DFT results

## MnFe5PtCo [Amm2], at 2.5 GPa
r2SCAN meta-GGA results
net spin moment: 2.40 μB per atom

## MnNiTe2O8 [P-3m1]
mTASK results
net spin moment: 0.25 μB per atom

## MnPt7 [I4/mmm], on the lattice of TiPt7
r2SCAN meta-GGA results
net spin moment: 0.66 μB per atom

## ZrMnGe [I4/mmm]
BEEF-vdW results
net spin moment: 0.65 μB per atom

## Magnéli phase V8O15, +1.5% uniaxial strain along [010]
r2SCAN meta-GGA results
net spin moment: 0.43 μB per atom

## Co3Ni3GeSi5 [Pmm2], -1% biaxial strain in the (001) plane
DFT (PBEsol) results
net spin moment: 0.10 μB per atom

## dhcp Co [P63/mmc], spins ferromagnetic
r2SCAN meta-GGA results
net spin moment: 1.75 μB per atom
observed: Co (fcc, Fm-3m): saturation moment per atom = 1.74 μB (saturation magnetization)

## Fe3Pd4Si [I4/mmm]
DFT (PBEsol) results
remark: not the ground state
net spin moment: 0.00 μB per atom

## Ru4Co2PdNi [Amm2]
HSE06 hybrid DFT results
net spin moment: 1.17 μB per atom

## BaCu3O4 [Cmmm], -1.5% uniaxial strain along [100]
HSE06 hybrid DFT results
remark: doubtful
net spin moment: 0.12 μB per atom

## Co2PdSiO4 [Fmm2], +3% biaxial strain in the (001) plane
DFT (PBEsol) results
net spin moment: 0.75 μB per atom

## Zr2VAl3 [R-3m], spins ferromagnetic
r²SCAN+SOC results
net spin moment: 0.18 μB per atom

## FeIr6Cu [P4/mmm], -3.6% uniaxial strain along [110]
DFT-LDA results
net spin moment: 0.00 μB per atom

## VSTe [P2/m]
DFT-LDA results
net spin moment: 0.00 μB per atom

## HfNi7 [P-6m2], +2.4% shear strain between [1-100] and [0001]
vdW-DF2 results
net spin moment: 0.09 μB per atom

## SrB2MnO6 [R-3], spins up-up-down
HSE06 hybrid DFT results
net spin moment: 0.10 μB per atom

## LaMn7O12 [Im-3], at 2 GPa
HSE06 hybrid DFT results
net spin moment: 1.40 μB per atom
observed: LaMn7O12 (C2/m): net moment = 0.2 μB/atom (a remanent moment, at a low temperature, by magnetisation measurements, on a polycrystal)

## La2FeScSe6 [Fm-3m], on the lattice of La2FeAlSe6
DFT (PBEsol) results
remark: doubtful
net spin moment: 0.09 μB per atom

## NpSi [P21/m], +1.5% biaxial strain in the (100) plane
MS-B86bl results
net spin moment: 0.00 μB per atom

## Fe3Ni7 [C2/m], +4.5% biaxial strain in the (001) plane, other dimensions held
HSE03 results
net spin moment: 1.57 μB per atom
observed: unstrained Fe0.3Ni0.7 (alloy, Fm-3m): saturation moment per atom = 1.26 μB (magnetisation)

## ordered FeSi0.25Ge0.75 [Cm], spins ferromagnetic
DFT (PBEsol) results
net spin moment: 0.60 μB per atom

## MnPd2Al [P4/mmm]
DFT (PBEsol) results
remark: not the ground state
net spin moment: 1.04 μB per atom

## CrZn6Ga6 [C2/m]
PBEsol+SOC results
net spin moment: 0.22 μB per atom

## Pt2FeNi2Si2 [C2/m], spins parallel
HISS results
remark: doubtful: the cells may be in different spin or electronic states, so their differences needn't come from the stated change
net spin moment: 0.46 μB per atom

## CaRuPb2O6 [R-3], R-3 order with 50% unlike pairs
r2SCAN meta-GGA results
net spin moment: 0.21 μB per atom

## CmPt2 [Fd-3m], -0.5% uniaxial strain along [111]
r2SCAN meta-GGA results
net spin moment: 2.35 μB per atom

## KNdSe2 [R-3m]
DFT (PBEsol) results
remark: not the ground state
net spin moment: 0.75 μB per atom

## NpCo2 [Fd-3m], +0.75% biaxial strain in the (001) plane
r2SCAN meta-GGA results
net spin moment: 0.69 μB per atom

## MnPt4Zn3 [Pmmm]
DFT (PBEsol) results
net spin moment: 0.55 μB per atom

## Nb6MoCo5 [Immm]
r2SCAN meta-GGA results
net spin moment: 0.74 μB per atom

## IrCoAl2 [P4/mmm], +1% biaxial strain in the (001) plane
DFT (PBEsol) results
net spin moment: 0.05 μB per atom

## Fe2Co2Cu5Au3 [Cm], on the lattice of Fe2Co2Ni5Au3
HISS results
net spin moment: 0.90 μB per atom